Formula	Space group	System	Theory	Remark	Result	experiment
orthorhombic ZnK₂Se₂	Ibam, orthorhombic	-	PET-OMat-S (machine-learned potential)	-	formation energy per atom -1.0 eV per atom	-
rhombohedral WMoBa₆O₁₂	R-3, rhombohedral	biaxially strained by +2% in the (10-10) plane	r2SCAN	doubtful	direction-averaged hole mass mh (harmonic mean) 4.186 mₑ	-
orthorhombic Ni₂Cd	Pnma, orthorhombic	-	PBEsol+DMFT	-	computed band gap 0.0 eV	-
tetragonal InCd₂AgSe₄	I-42m, tetragonal	-	PBEsol	-	incompressibility 53 GPa	-
orthorhombic MoNb₂O₈	Cmm2, orthorhombic	biaxially strained by +3% in the (001) plane, cell otherwise fixed	MGGAC	-	computed band gap 1.7 eV	-
trigonal HfBaP₂O₈	P-3m1, trigonal	-	r2SCAN	doubtful	direction-averaged hole mass mh (harmonic mean) 2.745 mₑ	-
ZrIrSi	P-62m	-	PBEsol	-	DOS within ~0.2 eV of EF 0.505 states/eV per atom	-
B20 CrGe	-	biaxially strained by -2% in the (001) plane	PBEsol	-	average volume per atom 13 A^3/atom	-
LaMnIn5	P4/mmm	-	rMS-RPBEl	-	DOS within ~0.2 eV of EF 0.542 states/eV per atom; spin polarization near the Fermi level -17.08 %; max. atomic spin moment ms 3.368 μB	-
ReCr8	I4/mmm	-	PET-OMat-S (machine-learned potential)	-	GH 122.8 GPa; VRH Young's modulus 310.9 GPa; elastic constant C11 421.1 GPa; elastic constant C12 120.8 GPa; elastic constant C13 119.6 GPa; elastic constant C33 424.5 GPa	-
orthorhombic MnMg₃O₄	Cmmm, orthorhombic	-	HSE06	-	GH 110.5 GPa; VRH Young's modulus 270.9 GPa; max. atomic spin moment ms 4.393 μB; Poisson's ratio from the Hill-averaged bulk and shear moduli 0.226; polycrystalline longitudinal elastic wave velocity vl 8.725 km/s; polycrystalline transverse sound velocity 5.189 km/s	-
tetragonal BiSbO₄	I4₁/amd, tetragonal	-	MS0	-	average volume per atom 16 A^3/atom	BiSbO4 (C2/c): volume = 12.86 Å³/atom (293 K, diffraction)